Simulation summary

| compound | symmetry | case | theory | remark | largest single-site spin moment (m_max) [μB] | measured |
|---|---|---|---|---|---|---|
| GdInN2 | R-3m | - | HSE06+D3(BJ) | - | 6.852 | - |
| CoAgAl2(110) slab | P4/mmm | film 8.1 angstroms in thickness | DFT (LDA) | doubtful | 0.000 | - |
| V2F3Br3 | - | sheet | HSE03 | - | 1.590 | - |
| spinel MnCr2S4 | Fd-3m | - | DFT-PBE | not the ground state | 4.080 | ordered moment 4.7 μB (for Mn, at 4.2 K, by neutron diffraction) |
| ordered Sn0.5Si0.5O2 | P-42_1m | neutral Si monovacancy (V_Si), supercell of 24 atoms | DFT-PBE | - | 0.515 | - |
| ordered AlSe0.5S0.5 | - | Sb on the Se site (Sb_Se) in a sheet, 1 of 9 replaced | DFT (r2SCAN) | - | 0.234 | - |
| Pr2TiAlO6 | R-3 | - | HSE03 | - | 1.918 | - |
| CuCrS2 | R3m | - | LDA+U | - | 3.099 | ordered moment 2.37 μB (for Cr, by neutron diffraction) |
| GeBi2Te4 | - | neutral Ge monovacancy (V_Ge) in a sheet, +1% in-plane biaxial strain, 28-atom supercell | DFT-PBE | - | 0.000 | - |
| rutile VO2 | P42/mnm | (100) surface, 13.7 Å film | HSE03 | - | 1.057 | - |
| MnSe | R-3m | - | PBE+U | - | 4.500 | - |
| Li4Mn3FeAs4O16 | Pm | - | hybrid DFT (HSE06) | not the ground state | 4.612 | - |
| MgFeF4 | Cmmm | - | WC | - | 3.562 | - |
| InAl6P7 | Cm | neutral P monovacancy (V_P) (site 5 of 7), supercell of 42 atoms | DFT (r2SCAN) | - | 0.075 | - |
| InGaO3 | R3c | Mo on the In site (Mo_In), 25% Mo substitution | DFT-PBEsol | doubtful | 1.539 | - |
| tetragonal BaTiO3 | - | neutral interstitial Ti (Ti_i), -1% biaxial strain in the (001) plane, 40-atom supercell | DFT-PBE | - | 0.773 | - |